Simulation summary

* ordered Ga0.6Al0.4Sb in Cm, Pb_Ga (site 2 of 3), sublattice concentration 1/9: MACE-MPA-0 (machine-learned potential) substitution energy 0.78 eV
* ε-gallium(II) selenide, ultrathin sheet, 2-layer slab: PBE+D3(BJ) cleavage energy E_cl 0.31 J/m2
* rock-salt CaO in Fm-3m, (001) surface, 14.5 Å film: DFT (PBE) E_surf 0.64 J/m2 [observed: CaO (Fm-3m): mean surface energy = 1.31 J/m² (296 K, total surface energy, heat of solution)]
* Nb2CAs MAX phase, N_C, x_N = 25%: DFT (r2SCAN) length of lattice vector a 3.345 Å, unit-cell parameter c 11.83 Å, average bond length at the dopant site (6 nearest neighbors) 2.201 Å, relative change in mean atomic volume -0.243 %
* InAlGa2AsPSb2 in Cm: AM05 calculated band gap 0.39 eV
* MnZn in Pm-3m, Ni substituting for Mn, 25% Ni: DFT (PBE) DOS within ~0.4 eV of E_F 0.548 states/eV per atom, near-E_F spin polarization -40.56 %, net μ_spin per cell 8.099 μB, largest single-site spin moment (m_max) 2.671 μB
* fcc Ca in Fm-3m: DFT (PBE) DOS within ~0.2 eV of E_F 1.309 states/eV per atom, ⟨v_F⟩ 3.841 10⁵ m/s
* rock-salt lutetium monobismuthide in Fm-3m, (001) surface, 15.3 Å thick film: vdW-DF-cx E_surf 0.74 J/m2
* GaSb in I-4m2, (100) surface, 13.9 Å film: DFT (PBEsol) work function Φ 4.14 eV [observed: GaSb (F-43m): work function = 4 eV (single crystal, (100) face, p-type)]
* Cs2AgBiF6 in Fm-3m: DFT (PBEsol) length of lattice vector a 9.318 Å
* KMnP in P4/nmm, (100) surface, 9.5 Å thick film: DFT (PBE) (remark: not the ground state) average nearest-neighbor distance 2.587 Å, extent of the slab's atomic coordinates along the surface normal 8.227 Å, shortest nearest-neighbor distance 2.203 Å
* WMoSe4 in P-6m2, Cr substituting for W, 1 in 4: vdW-DF-cx (remark: doubtful) calculated maximum bandgap in the neighbourhood of the Fermi energy 0.757 eV, calculated gap between the highest occupied and lowest unoccupied levels 0.757 eV [observed: Mo0.5W0.5Se2 (monolayer, P63/mmc): optical gap = 1.57 eV (monolayer, 300 K, photoluminescence)]
* InGa2AlSb4 in P1, neutral Ga interstitial, 32-atom cell, from the pure elements: DFT (r2SCAN) (remark: doubtful) E_form 1.85 eV
* Pt3Au2Cu in C2/m, (100) surface, 12.7 Å thick film: DFT (PBE) DOS within ~0.2 eV of E_F 0.586 states/eV per atom
* G-phase MnAl12, (001) surface, 7.4 Å thick film: WC DOS within ~0.2 eV of E_F 0.421 states/eV per atom
* ScGa2AlO6 in R3: LAK (remark: doubtful: it includes the strain energy of another functional's geometry) formation enthalpy -2.85 eV/atom
* Ga2S2Se in Cc, (010) surface, 13.1 Å thick film: DFT (PBEsol) E_surf 0.43 J/m2
* TiSiO4 (titanium orthosilicate) in Cmmm, (010) surface, 9.5 Å thick film: DFT (r2SCAN) E_vac − E_CBM 6.83 eV
* NbC (niobium(IV) carbide), (001)-oriented film, ca. 9 Å thick, outermost niobium exchanged for indium: DFT (PBE) calculated band gap 0.00 eV
* NaLi2TlTe3 in P4/mmm: DFT (r2SCAN) (remark: doubtful: the cell and its end members may not have kept one structure) energy of mixing ΔE_mix (reference states: Li3TlTe3 and Na3TlTe3, both in space group Pm-3m) 3.405 meV/atom
* ordered PtGe0.375Si0.625 in Pm, Vac_Ge (q = 0) (next to 2 Ge and 6 Pt), supercell of 32 atoms: DFT (PBEsol) DOS within ~0.4 eV of E_F 0.256 states/eV per atom
* ordered Hf0.5Zr0.5Se2 in I-4m2, (100) surface, 10.5 Å thick film: DFT (PBE) valence band maximum below the vacuum level 5.74 eV
* TiVO4 in P-421m: DFT (PBEsol) DOS within ~0.4 eV of E_F 0.404 states/eV per atom, near-E_F spin polarization 79.18 %, largest single-site spin moment (m_max) 0.925 μB
* C49 titanium disilicide in Cmcm: DFT (PBEsol) calculated band gap 0.00 eV [observed: band gap = 0 eV (C49, metallic, no gap)]
* HfSeTe in P3m1, ultrathin sheet, 2-layer slab: DFT (PBEsol) (remark: doubtful) work function Φ 4.88 eV
* ScIn2Cu3O6 in C2/m, (010) surface, 14.8 Å thick film: DFT (PBEsol) valence band maximum below the vacuum level 4.39 eV
* cuprostibite (dicopper antimonide): DFT (PBE) length of lattice vector a 4.032 Å, unit-cell parameter c 6.155 Å [observed: a = 3.97, c = 6.07 Å (γ (C38))]
* ordered Sn0.25Si0.25Ge0.5 in P3m1, P_Ge (next to 4 Si), sublattice concentration 1/16: HSE03 (remark: doubtful) net μ_spin per cell 0.013 μB, largest single-site spin moment (m_max) 0.003 μB
* BiScSTe2 in R3m, ultrathin sheet, 2-layer slab: hybrid DFT (HSE06) (remark: doubtful) valence band maximum below the vacuum level 6.17 eV
* InAlNSb in R3m, Ge_Sb, sublattice concentration 1/7: DFT (r2SCAN) substitution energy 0.16 eV
* tetragonal bismuthyl iodide: HSEsol calculated minimum direct energy gap 2.496 eV [observed: smallest direct gap = 1.94 eV (298 K, optical absorption)]
* Ti2N (dititanium nitride) in I41/amd, (001) surface, 8.7 Å thick film: PET-OMat-S (machine-learned potential) E_surf 1.86 J/m2